crystal; symmetry; case; method; remark; result; observed
ErVO4; I41/a; -; HSE; -; largest spin moment on one atom 2.958 μB; -
CrPS4; C2/m, no. 12; -; optB88-vdW; -; largest spin moment on one atom 2.950 μB; ordered moment = 2.8 μB (for Cr, 3 K, neutron powder diffraction)
tavorite-type LiPVO4F; -; -; TASK; doubtful: differences from other cells or methods may come from unequal k-meshes, smearings or other settings; largest spin moment on one atom 1.983 μB; -
Tl2MnSiSe4; I-42m, no. 121; -; r²SCAN; not the ground state; largest spin moment on one atom 4.459 μB; -
Cr2InCl6; P-31m; (11-20) surface, 9.3 Å film; GGA-PBEsol; -; largest spin moment on one atom 3.202 μB; -
(010)-oriented Cr2O3 surface; Immm, no. 71; 3.9 Å film; SOGGA; not the ground state; largest spin moment on one atom 2.837 μB; -
Ga2MnWO8; Cmmm, no. 65; Hg replacing Ga, 1 in 8; r2SCAN-L; -; largest spin moment on one atom 2.671 μB; -
Ba2Cu2CoO2S2; I4/mmm, no. 139; neutral He interstitial, 36-atom cell; HSE12; -; largest spin moment on one atom 2.613 μB; -
KMnF6; R-3m, no. 166; -; MS-PBEl; -; largest spin moment on one atom 2.043 μB; -
Sc3MoO6; R-3, no. 148; Hf replacing Sc, 1 in 12; GGA-PBEsol; -; largest spin moment on one atom 1.744 μB; -
Na2Mn3Cl8; R-3m, no. 166; O replacing Cl (3-fold site), 1 in 16; GGA-PBEsol; doubtful; largest spin moment on one atom 3.866 μB; -
NiCu2Al2; -; (0001) film, about 10 Å thick (on the ordered crystal's own axes), with Mn for the outermost Al; HSE; -; largest spin moment on one atom 4.207 μB; -
Rh6CoPt2; -; (100) film, about 11 Å thick (on the ordered crystal's own axes), with Ir for the outermost Rh; HISS; -; largest spin moment on one atom 2.502 μB; -
1T-VS2; -; Sn replacing vanadium, 1 in 9; HISS; -; largest spin moment on one atom 1.995 μB; -
MnBiO4; I41/amd, no. 141; -; GGA-PBEsol; -; largest spin moment on one atom 1.506 μB; -
ZrVO4; P2/c, no. 13; -; N12; -; largest spin moment on one atom 0.929 μB; -
Hf2VSnSe8; P2/m, no. 10; sheet, 2 layers; HSE06+D3(BJ); not the ground state; largest spin moment on one atom 1.176 μB; -
TiCrCl6; -; sheet; HSE; -; largest spin moment on one atom 2.977 μB; -
CoSb2O3Br2; P-1, no. 2; -; vdW-DF2; not the ground state; largest spin moment on one atom 2.507 μB; -
KNaEuNbO5; P4/nmm, no. 129; -; PBEsol+SOC; doubtful; "largest spin moment on one atom 5.975 μB; largest orbital moment on one atom, in size 0.835 μB"; -
(110)-oriented Tl2ReCl2Br4 surface; C2/m, no. 12; 23.0 Å film; HSE; not the ground state; largest spin moment on one atom 2.105 μB; -
CrPO5; -; sheet; r2SCAN+rVV10; -; largest spin moment on one atom 0.870 μB; -
AgCrP2S6; P2/c; sheet, 1 layer; rVV10; not the ground state; largest spin moment on one atom 2.765 μB; -
Zr3VS8; R-3m, no. 166; sheet, 1 layer; HSEsol; -; largest spin moment on one atom 1.053 μB; -
Cu2CoSnSe4; I-42m, no. 121; -; GGA-PBEsol; -; largest spin moment on one atom 1.839 μB; -
(10-10)-oriented RbNiBr3 surface; P63/mmc, no. 194; 18.8 Å film; GGA-PBEsol; not the ground state; largest spin moment on one atom 1.370 μB; -
(001)-oriented NiSiO3 surface; C2/c, no. 15; 7.3 Å film; BEEF-vdW; -; largest spin moment on one atom 1.610 μB; -
Sc2MnPt9; P4/mmm, no. 123; -; HSE; -; largest spin moment on one atom 4.351 μB; -
MoVS2Se2; P-6m2; -; HSE06+D3(BJ); -; largest spin moment on one atom 1.214 μB; -
Ta2WMoS8; P3m1, no. 156; vanadium replacing Ta (site 1 of 2), 1 in 6; rVV10; -; largest spin moment on one atom 1.100 μB; -
CaAl2O4; P21/m; Zr substituting for Al (site 2 of 2), 1 in 8; vdW-DF2; doubtful: differences from other cells or methods may come from unequal k-meshes, smearings or other settings; largest spin moment on one atom 0.478 μB; -
(100)-oriented Fe3Pt4Ni2 surface; C2/m, no. 12; 11.8 Å film; HSE; doubtful: the result may have an error that comes from the set-up or the analysis; largest spin moment on one atom 3.653 μB; -